Computed values

Q: What does DFT (PBEsol) give for CrRuGa [P3m1, No. 156] (remark: doubtful)?
A: The lowest optical phonon frequency at Γ (imaginary shown as negative) is 79.56 cm⁻¹.

Task: estimate the r²SCAN+rVV10 result for 2H-tantalum disulfide (+1.2% uniaxial strain parallel to [1-100]).
Answer: cell volume per atom 19.5 Å^3/atom
Experiment gives unstrained TaS2 (P63/mmc) a volume of 19.18 Å³/atom (diffraction).

Q: What does DFT (r2SCAN) give for Pb3Sn2Se5 [I4/mmm, No. 139] (+0.5% isotropic strain within the (001) plane)?
A: The E_strain is 0.561 meV per atom and the average in-plane stress (σxx + σyy)/2 (tensile > 0) is 0.674 GPa.

Task: estimate the SevenNet-0 (machine-learned potential) result for YCdAl4 [F-43m].
Answer: formation energy -0.24 eV atom⁻¹

Task: estimate the ωB97X result for CsRb2MnO4 [I-42m, No. 121] (P = 1 GPa).
Answer: largest single-site spin moment (m_max) 1.735 Bohr magnetons

Task: estimate the DFT (PBEsol) result for Sr2CoPd3Al4 [P-4m2, No. 115].
Answer: cell volume per atom 19.1 Å^3/atom

Q: What does HSE12 give for W2Mn4GeSi [P4/mmm, No. 123] (remark: without LO-TO splitting)?
A: The highest phonon wavenumber at q = 0 (without LO–TO splitting) is 386 cm⁻¹.

Q: What does DFT (r2SCAN) give for PdNi3B2 [Fmm2] (-2% uniaxial strain along [100])?
A: The electronic density of states near the Fermi level (within about 0.2 eV) is 0.573 states/eV per atom, the E_strain is 3.126 meV per atom and the uniaxial stress (+ tensile, − compressive) is -5.056 GPa.